EAM (force field) predicts that Fe2PtPd (space group #47) has a volume per atom of 13.0 Å^3/atom.
SevenNet-l3i5 (machine-learned potential) gives nickel (space group #139) a volume per atom of 10.9 Å^3/atom. Experiment gives Ni (Fm-3m) a volume of 10.94 Å³/atom (diffraction).
MACE-MPA-0 (machine-learned potential) predicts that manganese disulphide (space group #227) ([111] axis strained uniaxially by -0.75%) has a volume per atom of 18.7 Å^3/atom. Measurements on unstrained MnS2 (Pa-3) find a volume of 18.76 Å³/atom (diffraction).
PET-OMAD-S (machine-learned potential) gives GaNbTaO6 (space group P42nm) (at 7.5 GPa) a volume per atom of 10.7 Å^3/atom.
rigid-ion Morse (force field) gives ordered Mg0.2Zn0.8O (space group #160) a volume per atom of 11.7 Å^3/atom.
CHGNet 0.3.0 (machine-learned potential) gives silicon(IV) oxide (space group #154) (at a pressure of 9 GPa) a volume per atom of 11.0 Å^3/atom. Experimentally, SiO2 (P3121) at ambient pressure has a volume of 12.58 Å³/atom (diffraction).
PBE+D4 gives ordered Mg0.5Cd0.5S (space group #156) a volume per atom of 23.7 Å^3/atom.
MACE-MPA-0 (machine-learned potential) predicts that ZnPdO2 (space group #53) (under biaxial strain of +2% in the (010) plane) has a volume per atom of 12.6 Å^3/atom.
SevenNet-l3i5 (machine-learned potential) predicts that PbGe4 (space group I-4m2) (+1.2% biaxial strain in the (001) plane) has a volume per atom of 27.6 Å^3/atom.
SevenNet-l3i5 (machine-learned potential) predicts that Na3CaLaSe4 (space group P-43m) has a volume per atom of 32.9 Å^3/atom.
LDA gives NbMo (space group #65) a volume per atom of 16.0 Å^3/atom.
PBEsol gives SbBPAs (space group #160) a volume per atom of 20.3 Å^3/atom.
PET-MAD-S 1.6 (machine-learned potential) predicts that InAlP2 (space group P-4m2) has a volume per atom of 23.0 Å^3/atom.
MACE-MPA-0 (machine-learned potential) predicts that LaMn2Ge2C (space group #123) has a volume per atom of 15.2 Å^3/atom.
PBE predicts that AlBP2 (space group #115) has a volume per atom of 16.2 Å^3/atom.
PET-OMat-S (machine-learned potential) predicts that TiSn3S8 (space group Cmmm) (at 1.5 GPa) has a volume per atom of 21.8 Å^3/atom.
PBE gives BaTiS3 (space group Amm2) a volume per atom of 23.0 Å^3/atom. In experiments on BaTiS3 (P63/mmc), the volume is 22.92 Å³/atom (diffraction).
PBE+D3(BJ) gives SrCd2Sb2 (space group P-3m1) a volume per atom of 30.1 Å^3/atom. In experiments on it, the volume is 30.04 Å³/atom (diffraction).
PBEsol gives C15 NaAu2 (at a pressure of 7.5 GPa) a volume per atom of 18.7 Å^3/atom. In the lab, NaAu2 (Fd-3m) at ambient pressure shows a volume of 20.16 Å³/atom (diffraction).
r2SCAN gives sodium metagermanate (space group #36) (at a pressure of 5 GPa) a volume per atom of 12.8 Å^3/atom. In the lab, Na2GeO3 (Cmc21) at ambient pressure shows a volume of 13.78 Å³/atom (diffraction).
PBE gives TiVGeSi3 (space group #5) ([001] axis strained uniaxially by -0.8%) a volume per atom of 13.9 Å^3/atom.
PET-OMat-S (machine-learned potential) gives Mn4N (space group P-43m) a volume per atom of 11.2 Å^3/atom. In the lab, Mn4N (Pm-3m) shows a volume of 11.57 Å³/atom (diffraction).
PBEsol predicts that Ba4HfZrTi2O12 (space group I4/mmm) has a volume per atom of 13.6 Å^3/atom.
r2SCAN predicts that ordered AlSb0.5As0.5 (space group #115) has a volume per atom of 26.1 Å^3/atom.
PBEsol predicts that Hg4SeTe2S (space group #6) (ordering with Pm symmetry, 62% of pairs unlike) has a volume per atom of 30.8 Å^3/atom.
PET-MAD-S 1.6 (machine-learned potential) predicts that HfZrTa2O8 (space group #6) has a volume per atom of 11.1 Å^3/atom.
EAM (force field) gives Fe5Co2Pd2Ni (space group #38) ([100] axis strained uniaxially by +1%) (remark: doubtful: it relaxed to a cell whose proportions differ from the given one's by over 8%) a volume per atom of 12.1 Å^3/atom.
MACE-MPA-0+D3(BJ) (machine-learned potential) gives HfZrTiSiO8 (space group #3) (under biaxial strain of -1% in the (100) plane) a volume per atom of 12.0 Å^3/atom.
PET-OMAD-S+D3(BJ) (machine-learned potential) gives Y2Sc2AlInN6 (space group #10) (under biaxial strain of -4.5% in the (001) plane) a volume per atom of 11.0 Å^3/atom.
GFN1-xTB (tight binding) gives boron nitride (space group #194) (relaxed from the NiAs structure type) a volume per atom of 5.6 Å^3/atom. In the lab, BN (F-43m) shows a volume of 5.91 Å³/atom (diffraction).
PET-OMat-S (machine-learned potential) gives TiSnS2Se2 (space group Cm) (-1.2% uniaxial strain along [100]) a volume per atom of 24.0 Å^3/atom.
PBE predicts that Fe5B2Si (space group #140) (under biaxial strain of -2.4% in the (001) plane) has a volume per atom of 9.5 Å^3/atom.